Computed values

brucite MgO2H2 (space group No. 164) | r2SCAN+rVV10 | volume: 7.8 Å³ per atom; vs measured: volume 8.20 Å³/atom (diffraction)
TiGdAs (space group No. 139) | r2SCAN | volume: 20.7 Å³ per atom
half-Heusler SnIrNb | r2SCAN | volume: 19.9 Å³ per atom
Al3CuP2Se2 (space group No. 115) | r2SCAN+rVV10 | volume: 20.9 Å³ per atom
NiCoSc (space group No. 156) | r2SCAN | volume: 13.6 Å³ per atom
Mo12Ru6SnSe24 (space group No. 1) | r2SCAN+rVV10 | volume: 21.1 Å³ per atom
Lu6Ge4O17 (space group No. 13) | r2SCAN | volume: 13.6 Å³ per atom; vs measured: volume 13.47 Å³/atom (diffraction)
ZrGeO4 (space group No. 141) | r2SCAN | volume: 11.8 Å³ per atom; vs measured: ZrGeO4 (I41/a): volume 10.41 Å³/atom (diffraction)
Mn2Cu3Si (space group P63/mmc) | r2SCAN | volume: 12.8 Å³ per atom
Ca2BiF (space group P21/c) | r2SCAN+rVV10 | volume: 26.2 Å³ per atom
BiCd2O6P (space group No. 33) | r2SCAN | volume: 14.0 Å³ per atom
In2ZnSe4 (space group No. 25) | r2SCAN | volume: 28.0 Å³ per atom; vs measured: In2ZnSe4 (I-4): volume 26.60 Å³/atom (diffraction)
PbLi2Cl6 (space group No. 148) | r2SCAN+rVV10 | volume: 22.9 Å³ per atom
Cs2Pt3CdTl4 (space group P6/mmm) | r2SCAN | volume: 39.4 Å³ per atom
Mo2AcRbO8 (space group No. 82) | r2SCAN | volume: 16.1 Å³ per atom
Nb3ICl6 (space group No. 139) | r2SCAN+rVV10 | volume: 26.5 Å³ per atom; vs measured: Nb3ICl6 (Pa-3): volume 24.87 Å³/atom (diffraction)